DFT results

According to AM05, bcc metallic silver (at 7.5 GPa) has a volume per atom of 16.0 Å^3/atom. Measurements on Ag (Fm-3m) at ambient pressure find a volume of 17.06 Å³/atom (diffraction).
According to rev-vdW-DF2, lead(II) oxalate in C2/c, monoclinic (+1.6% equibiaxial strain in (010)) has a volume per atom of 13.5 Å^3/atom.
According to GGA-PBEsol, Sr2Pt4AgAs3 in P-4m2, tetragonal has a volume per atom of 19.8 Å^3/atom.
At the rigid-ion Morse (force field) level, ZrSnO4 in Pmm2, orthorhombic shows a volume per atom of 12.4 Å^3/atom.
At the SevenNet-0 (machine-learned potential) level, Ba2TiSnS6 in P4mm, tetragonal (-1.6% equibiaxial strain in (001)) shows a volume per atom of 26.6 Å^3/atom.
According to MACE-MPA-0 (machine-learned potential), LuCo3CuC in P6/mmm, hexagonal has a volume per atom of 12.0 Å^3/atom.
At the Stillinger-Weber (force field) level, Zn2STe in R3m shows a volume per atom of 24.1 Å^3/atom.
At the LDA level, AgAlSiO4 in I-4, tetragonal shows a volume per atom of 12.9 Å^3/atom.
According to GGA-PBEsol, CuGaTi2O6 in R3, rhombohedral (-3.6% equibiaxial strain in (10-10)) has a volume per atom of 9.7 Å^3/atom.
At the r²SCAN level, Rb3TaTe4 in I-43m, cubic (+1.2% equibiaxial strain in (001)) shows a volume per atom of 44.5 Å^3/atom.
At the r²SCAN level, Zr2NiGeSi in C2/m, monoclinic (-1.2% equibiaxial strain in (001)) shows a volume per atom of 16.2 Å^3/atom.
According to r²SCAN, CuAuInAlTe4 in I-4, tetragonal has a volume per atom of 30.1 Å^3/atom.
According to r²SCAN, WMnFeGa in P-43m, cubic has a volume per atom of 12.5 Å^3/atom.
At the r²SCAN+D4 level, In2Al4N5As in P3m1 shows a volume per atom of 13.6 Å^3/atom.
According to r²SCAN, CaBi2SiO6 in R3, rhombohedral has a volume per atom of 12.8 Å^3/atom.
According to PET-OMat-S+D3(BJ) (machine-learned potential), tetradymite-type Bi2Se2Te has a volume per atom of 30.2 Å^3/atom. Measurements on it find a volume of 29.43 Å³/atom (diffraction).
According to mBEEF, MgSbTe2I in C2/m, monoclinic has a volume per atom of 34.4 Å^3/atom.
At the GGA-PBEsol level, Nb3GeN in Cmcm, orthorhombic shows a volume per atom of 14.2 Å^3/atom.
At the r²SCAN level, Pb3SnSeTe2S in Pmm2, orthorhombic (ordered, space group Pmm2, 46% unlike pairs) shows a volume per atom of 31.0 Å^3/atom.
At the HSE level, BaPdS2 in Cmcm, orthorhombic (-2% equibiaxial strain in (001)) shows a volume per atom of 25.1 Å^3/atom.
According to rVV10, C10H4N4S4 in P21/c, monoclinic has a volume per atom of 12.7 Å^3/atom. Experiment gives it a volume of 13.06 Å³/atom (291 K, diffraction).
At the LDA level, YFeB in P4/nmm (remark: doubtful) shows a volume per atom of 15.1 Å^3/atom.
According to HSEsol, Ca2Ni2O5 in P4/mmm, tetragonal (+1.2% equibiaxial strain in (110)) has a volume per atom of 10.8 Å^3/atom.
According to rMS-RPBEl, Ag2LiSbSe4 in I-42m, tetragonal has a volume per atom of 28.1 Å^3/atom.
At the MS-PBEl level, ZrPt6Ag in P4/mmm, tetragonal (-2.4% equibiaxial strain in (001)) shows a volume per atom of 15.3 Å^3/atom.
At the r²SCAN+D3(BJ) level, carbon bisulfide in P42/mnm, tetragonal shows a volume per atom of 26.9 Å^3/atom.
According to HSE, β-caesium lead bromide ([001] axis strained uniaxially by -3%) has a volume per atom of 40.8 Å^3/atom. As measured, unstrained CsPbBr3 (Pnma) has a volume of 39.66 Å³/atom (293 K, diffraction).
At the LDA level, HfFeRhIn in F-43m, cubic shows a volume per atom of 15.0 Å^3/atom.
According to PET-MAD-S 1.6 (machine-learned potential), Ca4Ag3Ge in R-3m, rhombohedral has a volume per atom of 24.5 Å^3/atom.
According to GGA-PBEsol, Y3Ru2Zn4 in C2/m has a volume per atom of 18.6 Å^3/atom.
According to GGA-PBEsol, La2AlLuO6 in Pm, monoclinic has a volume per atom of 16.2 Å^3/atom.
At the rev-vdW-DF2 level, C2H3AgClN in P21/m, monoclinic (at 1.5 GPa) shows a volume per atom of 12.3 Å^3/atom.